DFT-PBEsol run on CaPbTi2O6 (space group Pmm2) finished: calculated smallest direct gap = 2.581 eV
r2SCAN+D3(BJ) run on SiO2 (space group Fddd) finished: calculated smallest direct gap = 6.308 eV [lab value: SiO2 (P42/mnm): optical gap 8.75 eV (single crystal, 290 K, optical absorption threshold)]
HSE03 run on SrCaSn2O6 (space group Fm-3m) finished: calculated smallest direct gap = 2.951 eV
DFT (r2SCAN) run on BaSrZr2O6 (space group Cmmm) finished: calculated smallest direct gap = 4.009 eV
GW (G0W0 from PBE) run on In2YAlN4 (space group Pm) finished: calculated smallest direct gap = 1.262 eV
DFT-PBE run on In2Ga3Al3N8 (space group Pm), +1.12% shear strain between [001] and [010] finished: calculated smallest direct gap = 0.997 eV
r2SCAN+D3(BJ) run on NbBr4 (space group C2/m), (100) in-plane biaxial strain of +4.5% finished: calculated smallest direct gap = 1.010 eV
GW (G0W0 from PBE) run on ZnO finished: calculated smallest direct gap = 2.039 eV [lab value: band gap 3.37 eV (wurtzite)]
HSEsol run on In3GaAs4 (space group P-43m) finished: calculated smallest direct gap = 0.214 eV [lab value: In3GaAs4 (alloy, F-43m): band gap 0.57 eV (13 K, photoluminescence)]
PBE+D3(BJ) run on Cs2CdSe2O6 (space group R-3m) finished: calculated smallest direct gap = 4.228 eV
HSE06@PBE run on NaAgPdH4 (space group I-4m2) finished: calculated smallest direct gap = 1.994 eV
PBEsol0 run on Hf3SnO8 (space group P4/mmm), lattice parameters set to Hf3GeO8 values finished: calculated smallest direct gap = 4.001 eV